Calculated properties

## Fe2CoPd3Ni2 in Amm2
DFT (PBE) results
magnetic moment: 1.26 μB/atom

## RbCu4S3 in P4/mmm
PBE+D3 results
volume: 17.9 Å³/atom

## ScYO3 in R3c, -1.5% uniaxial strain along [0001]
DFT (PBEsol) results
volume: 12.5 Å³/atom

## manganese bismuthide in P6_3/mmc
DFT (PBE) results
magnetic moment: 1.81 μB/atom
experiment: net moment 2.05 μB/atom (at 5 K, by magnetometry, on a single crystal)